DFT results

When Al₂HfTe₅ (space group C2/m) is calculated with r²SCAN+rVV10, the crystal density is 5.63 g cm⁻³, the decomposition energy (negative if stable) is 30 meV/atom, the energy of cohesion is 4.00 eV per atom and the DOS at EF is 0.14 per eV per atom. When Bi7CoO6(BO3)4 (space group P1) is calculated with r²SCAN+rVV10 (remark: the magnetic order is undecided), the net magnetic moment μ is 0.00 μB per atom. We ran r²SCAN+rVV10 on Co₂NbMoS₆ (space group R3̄m) and found that its crystal density is 5.10 g cm⁻³, its decomposition energy (negative if stable) is 25 meV/atom, its energy of cohesion is 5.00 eV per atom and its DOS at EF is 0.10 per eV per atom. When Ag₄CoS₃ (space group R3̄) is calculated with r²SCAN+rVV10, the average volume per atom is 17.0 Å³/atom. We ran DFT (r2SCAN) on FeBeSi2 (space group Fm-3m) and found that its net magnetic moment μ is 0.00 μB per atom. We ran r²SCAN+U on CuMoO4 (space group Cmcm) and found that its crystal density is 4.84 g cm⁻³ and its decomposition energy (negative if stable) is 49 meV/atom. When SrMnWO₆ (space group P2₁/m) is calculated with r²SCAN+U (remark: the magnetic order is undecided), the maximum magnetic moment on an individual atom is 2.63 μ_B, the saturation magnetic polarisation Js is 0.26 T and the energy gain of the FM state over the most stable alternative spin configuration is 0.0 meV per magnetic atom. When BeSn2N2 (space group P21) is calculated with r²SCAN+rVV10, the theoretical VBM–CBM gap is 0.08 eV. We ran DFT (r2SCAN) on CaPt₂O₅ (space group P1̄) (NM calculation) and found that its formation energy from the elements is -1.35 eV per atom. We ran DFT (r2SCAN) on CuGa₂Si₂ (space group P3̄m1) and found that its average volume per atom is 17.7 Å³/atom. We ran DFT (r2SCAN) on ScHf₃N₅ (space group Pbam) and found that its crystal density is 10.01 g cm⁻³, its decomposition energy (negative if stable) is 32 meV/atom and its energy of cohesion is 7.14 eV per atom. When Co₂Ti₄N₃ (space group P4/mmm) is calculated with DFT (PBEsol), the G is 144 GPa and the Young modulus is 365 GPa. We ran hybrid DFT (HSE06) on AgSn2As3 (space group Cc) and found that its theoretical VBM–CBM gap is 0.00 eV. When KSr3RuO6 (space group R-3c) (double counting: following, bands: pbesol, kelvin: 600) is calculated with PBEsol+DMFT at 600 K, the magnetic-ion share of the DMFT DOS at the gap edge where that share is smaller (0 if gapless or if a wide band sets the gap) is 49 %. We ran r²SCAN+rVV10 on BiZn₂RhO₅ (space group Cmmm) and found that its net magnetic moment μ is 0.00 μB per atom. We ran the RPA on formation and cohesion (on r²SCAN's orbitals) on YRhSb (space group Pnma) and found that its formation energy in the random phase approximation is -1.11 eV per atom and its E_coh (RPA) is 5.33 eV per atom. We ran a learned potential, quasi-harmonic to first order, on a structure that the potential relaxed and DFT didn't on LiFeAsO4 (space group C2221) and found that its αL (directional avg., 300 K, ML potential) is 4.5 ppm/°C, its average coefficient of linear thermal expansion between 300 and 1000 K from a machine-learned interatomic potential is 6.8 ppm/°C, its average Grüneisen parameter at 300 K from a machine-learning potential is 0.25, its thermal pressure coefficient at 300 K from a machine-learning potential is 0.56 MPa/K, its MLIP-predicted coefficient of thermal expansion αa at 300 K is 8.3 ppm/°C and its linear thermal expansion coefficient along the b axis at 300 K from a machine-learned potential is 2.7 ppm/°C. We ran r²SCAN+rVV10 on AuSnBO4 (space group P1) and found that its formation energy from the elements is -1.68 eV per atom. When RuSbTe₄ (space group P6₃/mmc) is calculated with r²SCAN+rVV10, the average volume per atom is 27.8 Å³/atom. When Nb2Rh2B3 (space group C2/m) is calculated with DFT (r2SCAN), the crystal density is 8.82 g cm⁻³, the decomposition energy (negative if stable) is 103 meV/atom, the energy of cohesion is 6.63 eV per atom and the DOS at EF is 0.39 per eV per atom. We ran r²SCAN+U on Fe₂MoO₆ (space group I4₁md) and found that its maximum magnetic moment on an individual atom is 3.96 μ_B, its saturation magnetic polarisation Js is 0.00 T and its energy gain of the FM state over the most stable alternative spin configuration is -125 meV per magnetic atom. When Ba₃MoOSe₄ (space group Pnma) is calculated with DFT (r2SCAN), the average volume per atom is 29.6 Å³/atom. We ran r²SCAN+rVV10 on YCoGaTe₅ (space group P4/nmm) and found that its formation energy from the elements is -0.44 eV per atom. We ran hybrid DFT (HSE06) on Rb₂NaScBr₆ (space group Fm3̄m) and found that its theoretical smallest direct gap is 4.52 eV. When BaMn2As2 (space group I4/mmm) is calculated with DFT (r2SCAN), the average volume per atom is 23.4 Å³/atom. We ran r²SCAN+U on Cu₄VO₄ (space group C2/m) and found that its net magnetic moment μ is 0.00 μB per atom. We ran r²SCAN+U on Cr2GeO5 (space group Cmcm) and found that its average volume per atom is 10.8 Å³/atom. When ilmenite-type NiMnO3 (space group R-3) (start: HSE06) is calculated with G0W0 from HSE06, the G0W0 quasiparticle band gap with an HSE06 starting point is 3.47 eV, the minimum spin-conserving direct band gap (HSE06+G0W0) is 3.55 eV, the CBM exchange splitting (G0W0, HSE06 starting point) is 0.26 eV and the valence band edge spin splitting (HSE06+G0W0) is 0.09 eV. Experimentally, NiMnO3 (rhombohedral, R-3) has a band gap of 2.2 eV (nanostructure, UV-visible absorption). We ran r²SCAN+rVV10 on GeWTe3 (space group P-1) and found that its average volume per atom is 27.7 Å³/atom. We ran DFT (r2SCAN) on the (2 1 1) face of Bi₂Cd₅O₈ (space group I4/mmm) and found that its surface formation energy is 0.48 J/m². We ran r²SCAN+rVV10 on TaC₂O₆ (space group Pbam) and found that its crystal density is 3.42 g cm⁻³, its decomposition energy (negative if stable) is 113 meV/atom and its energy of cohesion is 6.45 eV per atom. We ran DFT (r2SCAN) on BaPt₅In₂ (space group Pna2₁) and found that its net magnetic moment μ is 0.00 μB per atom.